First-principles data

* tetragonal FeRhAg (P4/nmm): MACE-MPA-0 (machine-learned potential) (remark: not the ground state; without LO-TO splitting) highest optical phonon frequency at Γ 208 cm^-1
* trigonal BaTiTe3 (P3m1): SevenNet-l3i5 (machine-learned potential) stiffness matrix element C11 27.49 GPa, stiffness matrix element C12 62.49 GPa, stiffness matrix element C13 32.45 GPa, stiffness matrix element C33 33.73 GPa, stiffness matrix element C44 1.54 GPa
* TiMn2Mg (P4/mmm): WC (remark: doubtful) V/N 14.0 A^3/atom
* trigonal TaWSi2C4 (P3m1): SCAN electronic density of states near the Fermi level (within about 0.2 eV) 0.285 states/eV per atom
* tetragonal Au4Pd4Ge (I4/mmm): HSE06 calculated electronic band gap 0.00 eV
* Ta4TiC5 (R-3m): PET-OMat-S (machine-learned potential) V/N 11.0 A^3/atom
* triclinic Nb2O5 (P-1), at p = 4 GPa: r2SCAN+D3(BJ) V/N 11.9 A^3/atom; vs measured: Nb2O5 (C2/c) at ambient pressure: volume = 11.91 Å³/atom (diffraction)
* monoclinic TeSe3O8 (Pm): r2SCAN+D3(BJ) median optical transition energy 7.077 eV
* tetragonal YPd6Sb (P4/mmm), +2.4% strain applied along the [001] axis: optB88-vdW electronic density of states near the Fermi level (within about 0.2 eV) 0.449 states/eV per atom
* CaLaCu2Si4 (Amm2): PET-OMat-S (machine-learned potential) lowest optical-branch frequency at the BZ center (negative for an imaginary mode) -26.92 cm^-1
* tetragonal BaAg2PbSi (I4mm): r2SCAN E_form -0.28 eV atom⁻¹
* monoclinic MgBeSnPbAs4 (C2): evGW0@r2SCAN (remark: doubtful) calculated electronic band gap 0.43 eV